Calculated properties

formula & symmetry & system & expt. & theory & remark & result \\
\hline
Al3 Sc3 Si2 Zn1 & P-62m, no. 189 & - & - & r²SCAN & - & length of lattice vector a 6.733 angstrom; lattice constant c 3.927 angstrom; mass density 3.634 g/cm³; average nearest-neighbour interatomic distance 2.621 angstrom \\
N1 S1 Sc2 & R3m, no. 160 & - & - & BEEF-vdW & - & N(E) within ~0.2 eV of EF 0.480 states/eV per atom; mean Fermi velocity ⟨vF⟩ 3.236 10⁵ m/s \\
B1 magnesium oxide & - & - & band gap = 7.77 eV (reflectance) & CAM-B3LYP & - & calculated Eg^dir 9.975 eV \\
Cu4Zn2SiGeSe5S3 & P1 & - & - & HSE & - & highest Γ-point phonon frequency of the simulation cell 488.0 cm⁻¹; mixing energy relative to Cu4Zn2Si2Se5S3 and Cu4Zn2Ge2Se5S3 in the P1 structure -1.140 meV per atom \\
Hf1 N4 Ti2 Zr1 & P3m1, no. 156 & - & - & mBEEF & - & ΔEf -1.7 eV per atom \\
Ta4 Ti1 & R-3m, no. 166 & -3.6% biaxial strain in the (0001) plane, other dimensions held & - & PET-OMAD-S (machine-learned potential) & without LO-TO splitting & highest Γ-point phonon frequency 228 cm⁻¹ \\
Cu1 La1 Pt1 Y1 & Amm2, no. 38 & - & - & r2SCAN+SOC & - & ΔEf -0.7 eV per atom \\
β-tellurium trioxide & - & - & - & HSE & - & calculated Eg^dir 2.940 eV \\
Zn2GeO4 (zinc germanate) & I-42m, no. 121 & - & Zn2GeO4 (R-3): volume = 13.41 Å³/atom (diffraction) & MACE-MPA-0 (machine-learned potential) & - & mean atomic volume 14 A^3/atom \\
GaB2N2P & P3m1 & - & - & r2SCAN+rVV10 & - & calculated VBM–CBM gap 0.0 eV \\
Bi1 Cd2 Ga1 O6 & R3, no. 146 & - & - & MACE-MPA-0 (machine-learned potential) & - & lowest ω_opt(Γ) (< 0 if imaginary) 90.37 cm⁻¹ \\
As1 Hf1 P1 Zr1 & P63mc, no. 186 & - & - & vdW-DF3-opt1 & - & N(E) within ~0.2 eV of EF 0.259 states/eV per atom \\
BaZrPb2O6 & P4mm & - & - & SevenNet-l3i5 (machine-learned potential) & doubtful: it relaxed to a cell whose proportions differ from the given one's by over 8%; without LO-TO splitting & highest Γ-point phonon frequency 668 cm⁻¹ \\
GaAl2P2Sb & I-4m2 & - & - & DD-RSH-CAM & - & calculated VBM–CBM gap 1.7 eV \\
Al4 As1 P1 Sb2 & R3m, no. 160 & - & - & AK13 & - & directionally averaged hole effective mass (harmonic mean) 0.332 m_0 \\
CaMgAsCl & R-3m & at 6 GPa & - & PBEsol+D3(BJ) & without LO-TO splitting & highest Γ-point phonon frequency 324 cm⁻¹ \\